DFT results

Formula	Symmetry	Case	Functional	Calculated band gap [eV]	expt.
TiCu2	P6/mmm, #191	-	HSE06	0.00	-
MgBeSbH	P3m1, #156	-	PBEsol	0.00	-
TiMoS4	R3m	-2.4% uniaxial strain along [1-100]	rev-vdW-DF2	0.00	-
ZrMo2SiC4	P3m1, #156	-0.5% biaxial strain parallel to (10-10)	HSE06	0.00	-
Ni2SiO4	Fd-3m, #227	-	HSE06	4.65	-
AlB3Sb2As2	Cm, #8	-	B3LYP+SOC	0.90	-
chalcopyrite AgInTe2	-	-	rMS-RPBEl	0.20	band gap = 1.03 eV
chalcopyrite CuGaS2	I-42d	+1.5% biaxial strain in the (001) plane, other dimensions held	GW (G0W0@HSE06)	1.99	unstrained CuGaS2 (chalcopyrite, I-42d): band gap = 2.43 eV (direct)
Lu3Y2GaN6	P-6m2, #187	-	GAM	1.28	-
ordered Sr0.5Ca0.5LiP	P-3m1, #164	-	PBEsol	0.99	-
TiVW2	Cmmm	-	HSE06	0.00	-
Hf5Ga2C3	R-3m, #166	under 12 GPa	TASK	0.00	-
PoGa2Se4	I4/m	-	HSE06	2.14	-
Ag2ZnSnS4	I-42m	+0.5% biaxial strain in the (110) plane	r²SCAN	0.66	-
GeSi7	P-43m	-	B1WC	1.05	-
CsNa2TaS4	I-42m, #121	-	HSE06	3.57	-
CaZn5Te6	P-31m, #162	-	HSE06	0.00	-
rhombohedral Sb	R-3m	-3% biaxial strain in the (10-10) plane	HSE12s	0.00	unstrained Sb (amorphous): band gap = 0.1 eV
ordered In0.2Ga0.6Al0.2Sb	Imm2, #44	-	TPSSh	0.63	-
TaAu	Cmme	-	HSE06	0.00	-
CaLaAsSe	R3m	-	PBEsol	0.63	-
MgTa2O6	Imm2, #44	-	r²SCAN-L	3.14	MgTa2O6 (P42/mnm): band gap = 4.28 eV (absorption edge in optical transmission)
LaFe2SiP	I4mm	-	HISS	0.00	-
BaCoS2O8	C2/m, #12	-	MGGAC	2.24	-
ordered Mg0.25Zn0.25Cd0.5Te0.5Se0.5	Cm, #8	-	PBEsol+D3(BJ)	0.74	-
MgScHf	I4mm, #107	-	HSE06	0.00	-
La2Ag2SiAl	P3m1, #156	-	HSE03	0.00	-
SnGe4Pb7	P3m1, #156	-	HISS	0.00	-
FePt2Ni	P4/mmm, #123	+1% biaxial strain parallel to (001)	LDA	0.00	-
TeSe2	P4_12_12, #92	-	HSE06	1.11	-
La3CoSn	Pm-3m	+1.6% biaxial strain in the (111) plane, other dimensions held	HISS+SOC	0.00	-
CsKMnF2Cl4	I-4m2	-	evGW0@r²SCAN	4.58	-